Simulation summary

Q: What does PET-OMat-S (machine-learned potential) give for ZnTe (P63mc, hexagonal) (+2% (0001) biaxial strain)?
A: The volume is 30.4 A^3/atom.
As measured, unstrained ZnTe (F-43m) has a volume of 28.08 Å³/atom (diffraction).

Task: estimate the r²SCAN+rVV10 result for AuTlCl4 (C2/m, monoclinic).
Answer: volume 28.5 A^3/atom
In experiments on AuTlCl4 (C2/c), the volume is 28.26 Å³/atom (diffraction).

Q: What does DFT-PBEsol give for ordered PbS0.5Te0.5 (R3m, rhombohedral) (-1% (0001) biaxial strain)?
A: The volume is 29.0 A^3/atom.

Q: What does DFT-r2SCAN give for TiNi6Ge6 (P6/mmm, hexagonal)?
A: The volume is 13.0 A^3/atom.